According to PBEsol, W2Ni3Si (P63/mmc) has a N(E) within ~0.4 eV of E_F of 0.942 states/eV per atom.
At the PET-MAD-S 1.6 (machine-learned potential) level, W2MoN3 (P3m1, trigonal) (+2% biaxial strain in the (0001) plane) shows a volume of 12.1 Å^3/atom.
At the PBEsol level, MoAg6 (Fm-3m, cubic) (on the lattice of MoHg6) (remark: doubtful) shows a net magnetization of 0.60 μB per atom.
According to PBEsol, FeAl (Pm-3m) (+2% biaxial strain in the (110) plane, other dimensions held) has a N(E) within ~0.2 eV of E_F of 1.118 states/eV per atom, a mean magnitude of the group velocity on the Fermi surface of 3.015 10⁵ m/s, a DOS spin polarization near E_F of -75.98 %, a largest on-site spin moment of 0.758 Bohr magnetons and a total energy per atom referenced to zero strain of 12.76 meV/atom. Measurements on unstrained FeAl (Pm-3m) find an ordered moment of 0 μB (for Fe).
According to PBEsol, Ni3Ag3GaBi (Pmm2, orthorhombic) (at 5 GPa) has a lattice parameter a of 3.977 Å, a cell length b of 5.503 Å, a lattice constant c of 5.557 Å, a theoretical density of 10.63 g cm⁻³, an average nearest-neighbor distance of 2.554 Å and a smallest first-neighbour distance of silver of 2.606 Å.
At the PET-OMAD-S (machine-learned potential) level, tetragonal lithium indium oxide (-1.2% biaxial strain in the (001) plane) shows a volume of 10.9 Å^3/atom.
According to PBEsol, RuRhCo6 (Pmm2) has a net magnetization of 1.10 μB per atom.
At the RPBE level, OsTcO6 (P4/mmm) shows a N(E) within ~0.2 eV of E_F of 0.315 states/eV per atom.
According to PET-MAD-S 1.6 (machine-learned potential), Al6N5As (P3m1, trigonal) (remark: without LO-TO splitting) has a maximum zone-center phonon frequency (no LO-TO splitting) of 832 cm^-1.
At the PBE+D3(BJ) level, TiReS4 (P-6m2, hexagonal) shows a volume of 17.6 Å^3/atom.
At the r²SCAN level, ordered Ge0.5Sn0.5O (P4/nmm, tetragonal) shows a computed E_gap of 0.58 eV.
According to WC, Pb2SbBr (P3m1, trigonal) has a computed E_gap of 0.38 eV.